ScCr2Ge2 (I4/mmm), -0.5% biaxial strain in the (001) plane by PET-OMat-S (machine-learned potential) => average volume per atom 15.8 A^3/atom
Fe2Ni9Pb (P4/mmm) by r2SCAN => average volume per atom 11.7 A^3/atom
Al2B3In3P8 (P222) by PBEsol => average volume per atom 18.3 A^3/atom
Mg2S2Te3Zn3 (R3m) by PBEsol => average volume per atom 26.0 A^3/atom
Ga4N2PSb (Amm2) by r2SCAN => average volume per atom 17.2 A^3/atom
LiLu2NbO6 (P21/c) by SevenNet-l3i5 (machine-learned potential) => average volume per atom 12.1 A^3/atom
Ba3CaO8Rh2 (P-3m1) by MACE-MPA-0 (machine-learned potential) => average volume per atom 17.4 A^3/atom
AlC3Ga2Mn3Sc6 (C2/m), -0.8% uniaxial strain along [100] by PBEsol => average volume per atom 14.7 A^3/atom
C3H6CrN2O6 (P21/m), -1.5% biaxial strain in the (001) plane by rVV10 (remark: doubtful: the cell isn't fully relaxed) => average volume per atom 10.0 A^3/atom
In3LaMgPt (Pmma), -1.5% biaxial strain in the (001) plane by MACE-MPA-0 (machine-learned potential) => average volume per atom 23.4 A^3/atom
LuScRh2Te2 (P-4m2) by PET-OMat-S (machine-learned potential) => average volume per atom 21.6 A^3/atom
Fe2InO (I41/amd) by PBEsol (remark: not the ground state) => average volume per atom 15.3 A^3/atom
UIrAl (P-62m) by LDA => average volume per atom 17.8 A^3/atom
Al5CoPd3Pt (Pmm2) by HSE06 (remark: doubtful) => average volume per atom 13.9 A^3/atom
AuBa4CuSb2 (P4/mmm) by BEEF-vdW => average volume per atom 36.1 A^3/atom
Br2Cl4Zr3 (P3m1) by HSE06+D3 => average volume per atom 23.2 A^3/atom
La3Lu2O9Y (P3m1) by PBEsol => average volume per atom 14.4 A^3/atom
RuNi2Pt2Pd (P4/mmm) by PET-OMat-S (machine-learned potential) => average volume per atom 13.7 A^3/atom
CdHgTe4Zn2 (Amm2), Cm order with 46% unlike pairs by MACE-MPA-0+D3(BJ) (machine-learned potential) => average volume per atom 31.8 A^3/atom
C8H18As2O4 (C2/m), at 1 GPa by r2SCAN+D4 => average volume per atom 9.7 A^3/atom
AlIn6P5Sb2 (R3m), -1.2% biaxial strain in the (0001) plane by PBEsol => average volume per atom 26.7 A^3/atom
Co4Ni2PdPt (Cmmm), at 10 GPa by EAM (force field) => average volume per atom 11.4 A^3/atom
C4H3OsO4P (Cc) by HSE06+D3 => average volume per atom 14.9 A^3/atom
Mo4V3 (I4/mmm) by PET-MAD-S 1.6 (machine-learned potential) => average volume per atom 14.6 A^3/atom
CdSe3Te2Zn4 (Cm), +0.8% biaxial strain in the (001) plane by HSE06 => average volume per atom 26.7 A^3/atom
Cr3NiP4 (P-1) by PET-OMat-S (machine-learned potential) (remark: not the ground state) => average volume per atom 12.4 A^3/atom
CsRb2AsO4 (I-42m) by HSE06 => average volume per atom 22.4 A^3/atom
Y2Ni3ZnGe4 (P-4m2), at 4 GPa by HSE06 => average volume per atom 15.7 A^3/atom
LaSi3 (Pm-3m) by r2SCAN => average volume per atom 20.1 A^3/atom
WC (tungsten monocarbide) (P213) by PBEsol => average volume per atom 10.4 A^3/atom; vs experimental value: WC (P-6m2): volume = 10.38 Å³/atom (300 K, diffraction)
CoAg3Al3 (R3m) by PET-OMat-S (machine-learned potential) => average volume per atom 15.9 A^3/atom
AgSb3Sn2 (Cm) by MACE-MPA-0 (machine-learned potential) => average volume per atom 34.7 A^3/atom